Simulation summary

Within DFT (PBEsol), cesium copper bromide (CsCu₂Br₃) in Cmcm (pressurized to 3 GPa) (remark: without LO-TO splitting) is found to have a highest phonon wavenumber at q = 0 (without LO–TO splitting) of 217 1/cm.
GaAlAsSb in P3m1 (-1.5% biaxial strain in the (0001) plane) was studied in PET-MAD-S 1.6 (machine-learned potential) (remark: without LO-TO splitting), where its highest phonon wavenumber at q = 0 (without LO–TO splitting) equals 362 1/cm.
Within AM05, rock-salt BaSe in Fm-3m (remark: without LO-TO splitting) is found to have a highest phonon wavenumber at q = 0 (without LO–TO splitting) of 102 1/cm. As measured, BaSe (Fm-3m) has a highest zone-centre phonon of 100 cm⁻¹ (infrared reflection TO mode).
Within PET-MAD-S 1.6 (machine-learned potential), an ultrathin sheet of gallium sulfide (GaS) (uniaxial ΔL/L0 = +1% along the in-plane direction orthogonal to a shortest lattice vector) (remark: without LO-TO splitting) is found to have a highest phonon wavenumber at q = 0 (without LO–TO splitting) of 365 1/cm.
InBr in Cmcm (+2% uniaxial strain along [100]) was studied in rev-vdW-DF2 (remark: without LO-TO splitting), where its highest phonon wavenumber at q = 0 (without LO–TO splitting) equals 97 1/cm.
ReO3-type WO₃ was studied in DFT (PBE) (remark: without LO-TO splitting), where its highest phonon wavenumber at q = 0 (without LO–TO splitting) equals 561 1/cm.
In2GaAlO6 in Cm was studied in DFT (PBE) (remark: without LO-TO splitting), where its highest phonon wavenumber at q = 0 (without LO–TO splitting) equals 680 1/cm.
Within GFN1-xTB (tight binding), titanium nitride (TiN) (remark: without LO-TO splitting) is found to have a highest phonon wavenumber at q = 0 (without LO–TO splitting) of 289 1/cm.
Na₂TeO₄ in Fddd was studied in DFT (PBE) (remark: without LO-TO splitting), where its highest phonon wavenumber at q = 0 (without LO–TO splitting) equals 777 1/cm.
Within optB88-vdW, cesium silver aluminum chloride (Cs₂AgAlCl₆) in Fm3̄m (remark: without LO-TO splitting) is found to have a highest phonon wavenumber at q = 0 (without LO–TO splitting) of 303 1/cm.
Within PET-OMAD-S (machine-learned potential), GaAl₂As₂Bi in P3m1 (remark: without LO-TO splitting) is found to have a highest phonon wavenumber at q = 0 (without LO–TO splitting) of 345 1/cm.
Within MEAM (force field), the Mn-Fe compound MnFe in P6̄m2 (remark: without LO-TO splitting) is found to have a highest phonon wavenumber at q = 0 (without LO–TO splitting) of 251 1/cm.
Within PET-OMat-S (machine-learned potential), SiGe in P6̄m2 (-1% uniaxial deformation along [112̄0]) (remark: without LO-TO splitting) is found to have a highest phonon wavenumber at q = 0 (without LO–TO splitting) of 449 1/cm. In the lab, Si0.5Ge0.5 (diamond-type random alloy, Fd-3m) shows a highest zone-centre phonon of 490 cm⁻¹ (film, 300 K, Raman scattering).
Within DFT (PBEsol), α-quartz SiO2 in P3221 (+2.4% uniaxial strain along [0001], other dimensions held) (remark: without LO-TO splitting) is found to have a highest phonon wavenumber at q = 0 (without LO–TO splitting) of 1148 1/cm. When unstrained SiO2 (P3221) is measured, the highest zone-centre phonon is 1157 cm⁻¹ (1.5 K, infrared reflectivity fit).
rutile HfO2 in P42/mnm was studied in DFT (PBE) (remark: without LO-TO splitting), where its highest phonon wavenumber at q = 0 (without LO–TO splitting) equals 778 1/cm. In the lab, HfO2 (P21/c) shows a highest zone-centre phonon of 773 cm⁻¹ (Raman scattering).
NiW in Pmm2 was studied in DFT-LDA (remark: without LO-TO splitting), where its highest phonon wavenumber at q = 0 (without LO–TO splitting) equals 263 1/cm.
InB₃N₄ in P3m1 was studied in SevenNet-l3i5 (machine-learned potential) (remark: without LO-TO splitting), where its highest phonon wavenumber at q = 0 (without LO–TO splitting) equals 1300 1/cm.
wurtzite AlN in P63mc was studied in r2SCAN+D4 (remark: without LO-TO splitting), where its highest phonon wavenumber at q = 0 (without LO–TO splitting) equals 746 1/cm. Experimentally, AlN (F-43m) has a highest zone-centre phonon of 646 cm⁻¹ (film, infrared spectroscopic ellipsometry).
Within GFN1-xTB (tight binding), C in R3̄m (-0.5% uniaxial deformation along [112̄0]) (remark: without LO-TO splitting) is found to have a highest phonon wavenumber at q = 0 (without LO–TO splitting) of 1530 1/cm. When unstrained C (diamond, Fd-3m) is measured, the highest zone-centre phonon is 1332 cm⁻¹ (single crystal, Raman).
Within PET-OMAD-S (machine-learned potential), a sheet of MoS2 (+1.6% uniaxial strain in its plane, at right angles to a shortest lattice vector) (remark: without LO-TO splitting) is found to have a highest phonon wavenumber at q = 0 (without LO–TO splitting) of 460 1/cm.
Within PET-OMat-S (machine-learned potential), the Li-Au compound Li₃Au in Fm3̄m (remark: without LO-TO splitting) is found to have a highest phonon wavenumber at q = 0 (without LO–TO splitting) of 362 1/cm.
Within SevenNet-l3i5 (machine-learned potential), lanthanum titanium iron oxide (La₂TiFeO₆) in P4/mmm (remark: without LO-TO splitting) is found to have a highest phonon wavenumber at q = 0 (without LO–TO splitting) of 695 1/cm.
Within rev-vdW-DF2, Pb2In2Se5 in P-3m1 (on the lattice of Pb2Bi2Se5) (remark: without LO-TO splitting) is found to have a highest phonon wavenumber at q = 0 (without LO–TO splitting) of 170 1/cm.
Within MACE-MPA-0 (machine-learned potential), Cd2SSe in P-4m2 (remark: without LO-TO splitting) is found to have a highest phonon wavenumber at q = 0 (without LO–TO splitting) of 227 1/cm.
Within r2SCAN meta-GGA, magnesium zinc oxide (MgZn₃O₄) in P3m1 (remark: without LO-TO splitting) is found to have a highest phonon wavenumber at q = 0 (without LO–TO splitting) of 605 1/cm.
Within PBE+D3(BJ), Sn2N in I41/amd (remark: without LO-TO splitting) is found to have a highest phonon wavenumber at q = 0 (without LO–TO splitting) of 372 1/cm.
indium scandium aluminum oxide (In₂ScAlO₆) in P4/mmm was studied in MACE-MPA-0 (machine-learned potential) (remark: without LO-TO splitting), where its highest phonon wavenumber at q = 0 (without LO–TO splitting) equals 757 1/cm.
indium aluminum nitride (In₃AlN₄) in Cm was studied in DFT (PBEsol) (remark: without LO-TO splitting), where its highest phonon wavenumber at q = 0 (without LO–TO splitting) equals 630 1/cm.
TiSiCSn in Pmn2₁ was studied in MACE-MPA-0 (machine-learned potential) (remark: doubtful: it relaxed to a cell whose proportions differ from the given one's by over 8%; without LO-TO splitting), where its highest phonon wavenumber at q = 0 (without LO–TO splitting) equals 623 1/cm.
magnesium mercury telluride (Mg₂Hg₃Te₅) in Imm2 was studied in MACE-MPA-0 (machine-learned potential) (remark: without LO-TO splitting), where its highest phonon wavenumber at q = 0 (without LO–TO splitting) equals 229 1/cm.
Within DFT (PBE), Tl₃ClBr₂ in P6̄m2 (remark: without LO-TO splitting) is found to have a highest phonon wavenumber at q = 0 (without LO–TO splitting) of 132 1/cm.
Within DFT (PBE), Cs₂Ge₂Cl₃Br₃ in Cm (remark: without LO-TO splitting) is found to have a highest phonon wavenumber at q = 0 (without LO–TO splitting) of 260 1/cm.